## Sn1 Ti3 (No. 63), +2% uniaxial strain along [010]
r²SCAN results
lattice constant a: 5.701 angstrom
cell length b: 10.71 angstrom
cell length c: 4.712 angstrom
crystallographic density Dx: 6.056 g cm⁻³
average distance from each atom to its closest neighbor: 2.803 angstrom
d_min(Ti–first shell): 2.751 angstrom
expt.: Sn1 Ti3 (Cmcm): a = 5.87, b = 10.37, c = 4.76 Å (93 K, powder X-ray diffraction, on the paper's own axes); unstrained Sn1 Ti3 (P63/mmc): density 6 g/cm³

## Pt3 Zn5 (No. 25), +1.5% biaxial strain in the (001) plane
GGA-PBE results
lattice constant a: 4.610 angstrom
cell length b: 5.720 angstrom
cell length c: 4.569 angstrom
crystallographic density Dx: 12.57 g cm⁻³
average distance from each atom to its closest neighbor: 2.637 angstrom
d_min(Zn–first shell): 2.614 angstrom

## 2H-CuInO2 (P63/mmc), -1% biaxial strain in the (0001) plane
GGA-PBEsol results
lattice constant a: 3.267 angstrom
cell length c: 11.65 angstrom
crystallographic density Dx: 6.487 g cm⁻³
average distance from each atom to its closest neighbor: 1.922 angstrom
relative change in the (0001) interplanar spacing: 0.639 %

## Ga9 Ni2 Pr2 Rh1 (No. 63)
GGA-PBE results
lattice constant a: 13.09 angstrom
cell length b: 7.618 angstrom
cell length c: 9.616 angstrom

## CuPt-ordered Ga2PAs
GGA-PBE results
lattice constant a: 3.977 angstrom
cell length c: 19.49 angstrom
crystallographic density Dx: 4.578 g cm⁻³
average distance from each atom to its closest neighbor: 2.411 angstrom
d_min(Ga–first shell): 2.385 angstrom
maximum first-shell Ga–neighbour separation r_max: 2.484 angstrom

## Mo1 S2 Se2 W1 (No. 187)
PBE+D3(BJ) results
lattice constant a: 3.211 angstrom
cell length c: 12.45 angstrom
crystallographic density Dx: 7.495 g cm⁻³
average distance from each atom to its closest neighbor: 2.468 angstrom
d_min(Mo–first shell): 2.515 angstrom
maximum first-shell Mo–neighbour separation r_max: 2.515 angstrom

## Cr1 Sn1 Ti1 (No. 62)
GGA-PBE results
lattice constant a: 7.877 angstrom
cell length b: 3.161 angstrom
cell length c: 8.303 angstrom

## Mo1 O6 Te1 (No. 31), +1% biaxial strain in the (010) plane
rev-vdW-DF2 results
lattice constant a: 3.818 angstrom
cell length b: 13.39 angstrom
cell length c: 3.847 angstrom
crystallographic density Dx: 5.394 g cm⁻³
average distance from each atom to its closest neighbor: 1.847 angstrom
d_min(Te–first shell): 1.829 angstrom